First-principles data

Within PBE+D3(BJ), δ-molybdenum mononitride (P6_3mc, No. 186) is found to have a ΔE_f of -0.53 eV atom⁻¹. As measured, MoN (phase not stated) has a formation enthalpy of -17 kcal/mol.

Nb2HfCN2 (I4/mmm) was studied in PBEsol, where its ρ equals 10.18 g/cm^3, its ⟨d_NN⟩ equals 2.204 angstrom, its length of lattice vector a equals 3.152 angstrom, its cell length c equals 13.28 angstrom and its mean distance between the niobium site and the 6 closest atoms equals 2.223 angstrom.

FeCo2Ni4Au (Pmm2) was studied in PBE, where its near-Fermi-level density of states (DOS, window half-width ≈ 0.2 eV) equals 1.002 states/eV per atom, its spin polarization near E_F equals -68.63 % and its maximum site-projected spin moment equals 2.719 μ_B.

Within MACE-MPA-0 (machine-learned potential), MnFe2Co (Pmmm) (-1.5% uniaxial strain along [100]) is found to have a strain energy per atom of 0.944 meV atom⁻¹ and a σ (uniaxial, tension positive) of -1.773 GPa.

rhombohedral TaLaO2Se2 (R-3m, No. 166) was studied in PBEsol, where its ρ equals 7.693 g/cm^3, its ⟨d_NN⟩ equals 2.457 angstrom, its length of lattice vector a equals 3.715 angstrom, its cell length c equals 27.61 angstrom and its mean distance between the selenium site and the 7 closest atoms equals 2.964 angstrom.

orthorhombic PbGePBr (Pmn2_1, No. 31) (ε_biax = +2% in the (010) plane, all other strains zero) was studied in LDA, where its calculated E_g^dir equals 0.923 eV.

Within WC, In (I-43d) (-3% biaxial strain in the (001) plane) is found to have a near-Fermi-level density of states (DOS, window half-width ≈ 0.2 eV) of 0.506 states/eV per atom.

ZnSnN2 (R3m) was studied in PET-OMAD-S (machine-learned potential), where its ΔE_f equals 0.02 eV atom⁻¹.

Within PBE, tetragonal Ag2Sc (I4/mmm, No. 139) (keeping the ScCu2 lattice) is found to have a resistivity–mean free path product in the basal plane of 13.73 10⁻¹⁶ Ω m² and a c-axis resistivity–mean free path product of 17.40 10⁻¹⁶ Ω m².

orthorhombic Sn8CuAg (C222, No. 21) was studied in PBEsol, where its near-Fermi-level density of states (DOS, window half-width ≈ 0.2 eV) equals 0.421 states/eV per atom.

hexagonal NbSeTe (P-6m2, No. 187) was studied in r²SCAN+rVV10, where its near-Fermi-level density of states (DOS, window half-width ≈ 0.2 eV) equals 1.015 states/eV per atom.

Within PET-MAD-S 1.6 (machine-learned potential), orthorhombic AlGa2As2Sb (Imm2, No. 44) (+2.25% uniaxial deformation along [100]) is found to have an atomic volume of 25.2 Å³/atom.

Within r²SCAN, orthorhombic Hf4CN3 (Cmmm, No. 65) ((100) plane strained biaxially by +3%) is found to have a longest Hf–neighbour distance in the first coordination sphere of 2.383 angstrom and an ε_⊥ (normal to the (100) plane) of -1.704 %.

Within LDA, trigonal Ga2TeSe (P3m1, No. 156) (remark: doubtful: the gap is so narrow that the bands may be inverted) is found to have an orientationally averaged effective hole mass (harmonic average) of 0.136 m0.

Within MACE-MPA-0 (machine-learned potential), trigonal HgPb2Se3 (P-3m1, No. 164) (external pressure of 1.5 GPa) is found to have an atomic volume of 27.2 Å³/atom.

orthorhombic BiSbTe3 (Immm, No. 71) was studied in LDA, where its near-Fermi-level density of states (DOS, window half-width ≈ 0.2 eV) equals 0.675 states/eV per atom.

cubic FeTiLa2O6 (Fm-3m, No. 225) was studied in PBE, where its atomic volume equals 12.4 Å³/atom.

monoclinic SnSi4Ge11 (Pm, No. 6) was studied in r²SCAN, where its calculated E_g^dir equals 0.220 eV.

Within PBE, tetragonal MnS (manganese sulfide) (I-4m2, No. 119) (ε_biax = +2% in the (001) plane, all other strains zero) is found to have a ⟨d_NN⟩ of 2.409 angstrom, a minimum first-shell distance around S of 2.409 angstrom and a longest S–neighbour distance in the first coordination sphere of 2.409 angstrom.

Within PBEsol, WC-type niobium nitride is found to have a calculated band gap E_g of 0.00 eV. Experimentally, NbN (Fm-3m) has a band gap of 0 eV (a metal, no gap).

Within LDA, hexagonal ReMoSe4 (P-6m2, No. 187) (external pressure of 1.5 GPa) is found to have a near-Fermi-level density of states (DOS, window half-width ≈ 0.2 eV) of 0.516 states/eV per atom.

MnCoPd3Pt3 (Pmm2) (on the lattice of MnCoPd3Ni3) was studied in PBEsol, where its net magnetic moment μ equals 0.90 μB/atom.

hexagonal LiMg7 (P-6m2, No. 187) ((0001) plane strained biaxially by -1.5%) was studied in PET-MAD-S 1.6 (machine-learned potential), where its strain energy per atom equals 2.846 meV atom⁻¹ and its average in-plane stress (tensile positive) equals -1.400 GPa.

monoclinic SiGe5N8 (Pm, No. 6) ([001] axis strained by +1.5%, remaining dimensions unchanged) was studied in PBEsol (remark: without LO-TO splitting), where its highest Γ-point phonon frequency equals 916 1/cm.